formula & space group & measured & theory & enthalpy of formation [eV/atom] \\
\hline
Sr4Cr3O7 & Immm & - & r²SCAN & -2.60 \\
PNH5Cl & Pmn21 & - & r2SCAN+D4 & -0.40 \\
NaWOF2 & Pna21 & - & r2SCAN+rVV10 & -2.05 \\
CsTmMo2O8 & Pccm & - & r²SCAN & -2.67 \\
Mn2RuPt & Fm-3m & - & PBE & -0.11 \\
TaSeBr & P-1 & - & r²SCAN & -0.95 \\
LaAgAs & P4/nmm & - & r²SCAN & -1.12 \\
black As & - & As (yellow): formation enthalpy = 15 kJ/mol (298 K, relative to grey As) & PBE & 0.02 \\
K3AuGe4 & Pmmn & - & PBE & -0.28 \\
AuCN & P6mm & - & r2SCANh & 0.36 \\
defect chalcopyrite HgGa2Te4 & I-4 & - & HSEsol & -0.39 \\
FrRaCrF5 & I4/mmm & - & r2SCAN+U+rVV10 & -3.25 \\
K3Au2 & P-3m1 & - & PBE & -0.24 \\
Li2TiO3 & Imm2 & Li2TiO3 (C2/c): formation enthalpy = -1670.7 kJ/mol, or -2.8859 eV/atom (298.15 K) & r²SCAN & -2.85 \\
Y5Mg7Ga4Si2 & Pmm2 & - & r²SCAN & -0.53 \\
SbCl3 & Pnma & formation enthalpy = -380 kJ/mol & r2SCAN+D4 & -1.08 \\
Sr2CdAs2 & Cmc21 & - & HSE06 & -1.07 \\
γ-MnO(OH) & - & formation enthalpy = -577 kJ/mol (monoclinic, 298 K) & r2SCAN+U & -1.69 \\
Bi4AuTe5S3 & R3m & - & r²SCAN & -0.23 \\
DyVO4 & I41/amd & - & r²SCAN & -3.32 \\
FeNi2Pd & I4/mmm & - & r²SCAN & -0.07 \\
La3CuGeS7 & P63 & - & r2SCANh & -1.86 \\
CoCrO4 & I-4 & - & PBE & -1.47 \\
TlNi2Se2 & I4/mmm & - & PBE & -0.26 \\
BaV2O6 & C2/m & BaV2O6 (C222): formation enthalpy = -2280 kJ/mol (298 K, thermochemical tables) & r2SCAN+rVV10 & -2.80 \\
SrTcSi & P4/nmm & - & PBE & -0.32 \\
NbV2B2 & P4/mbm & - & r²SCAN & -0.76 \\
NaMnFeO4 & Cmc21 & - & r2SCAN+U & -1.80 \\
hexagonal LaBr3 & P63/m & formation enthalpy = -904.3 kJ/mol (298.15 K, quoted from Cordfunke and Konings' critical assessment) & r2SCAN+rVV10 & -2.30 \\
TlCaI3 & R3c & - & PBE & -1.23 \\
Pt5AuO8 & P-4m2 & - & r²SCAN & -0.49 \\
SbF3 & Cm & SbF3 (orthorhombic, Ama2): formation enthalpy = -915.5 kJ/mol (298 K) & PBE+D3 & -2.31 \\